Computed values

GGA-PBEsol gives α-MoSi2 (space group I4/mmm) a formation energy from the elements of -0.6 eV per atom. Measurements on MoSi2 (I4/mmm) find a formation enthalpy of -132 kJ/mol (298 K, Knudsen effusion). GGA-PBEsol predicts that EuBi(BO3)2 (space group R-3, no. 148) has a f-electron excitation energy to the unoccupied bands in the Hubbard-I approximation of 8.7 eV.